DFT results

According to LDA, Ge2Sc2Te5 (P-3m1) has a directional harmonic mean hole mass ⟨1/m_h*⟩⁻¹ of 0.840 mₑ.
According to LDA, rocksalt indium antimonide (Fm3̄m) has a N(E) within ~0.2 eV of E_F of 0.591 states/eV per atom and a ⟨v_F⟩ of 10.52 10⁵ m/s.
According to PBEsol, layered hexagonal scandium nitride (remark: doubtful) has an average high-frequency dielectric constant of 8.354 and a n_∞ (orientational average) of 2.890. As measured, ScN (Fm-3m) has an electronic permittivity of 8.3 (film, spectroscopic ellipsometry) and a refractive index of 2.46.
At the PBE level, IrCu (P-6m2) shows a heat of formation of 0.12 eV/atom.
According to HSE06@PBE, a 2D sheet of Mo₂S₃Se (biaxially strained in plane by +0.5%) (remark: doubtful) has a conduction band minimum below the vacuum level of 3.47 eV.
According to HSE06@PBE, LaYAl2O6 (I-42m) (-3.6% uniaxial strain along [100]) has a computed bandgap of 5.18 eV.
At the PBE level, O3-lithium nickel oxide shows a volume per atom of 8.6 Å³/atom.
At the SevenNet-0 (machine-learned potential) level, InAuCs₂Br₆ (Fm3̄m) (keeping the Cs₂AgInBr₆ lattice) shows a lowest optical phonon frequency at Γ (imaginary shown as negative) of -71.66 cm-1.